Calculated properties

Bi26MnThAsSe18S2 (P1); r2SCAN+rVV10; heat of formation: -0.38 eV per atom
TiNb12Se25 (Pm); r2SCAN+rVV10; heat of formation: -0.99 eV per atom
As3B4Sb (Pmn2_1); HSE06; heat of formation: 0.03 eV per atom
Cd2InGaGe2N6 (P1); r2SCAN; heat of formation: -0.18 eV per atom
Re3Ir4 intermetallic (P6_3/m); r2SCAN; heat of formation: -0.24 eV per atom
Zn7PtTa16O48 (C2/m); r2SCANh; heat of formation: -2.75 eV per atom
B2 TiCo (Pm-3m); r2SCAN; heat of formation: -0.41 eV per atom [measured: formation enthalpy = -82.6 kJ/mol (298 K, direct synthesis calorimetry)]
Rh5Ge3 (R-3m); r2SCAN; heat of formation: -0.48 eV per atom
O6TeY2 (P321); r2SCAN; heat of formation: -2.78 eV per atom
palladium zinc silicide Pd2ZnSi (Fm-3m); r2SCAN; heat of formation: -0.45 eV per atom
CuLiO16P6 (P1); r2SCAN+rVV10; heat of formation: -2.11 eV per atom
DyLuCu2O4 (R-3m); optB86b-vdW; heat of formation: -2.50 eV per atom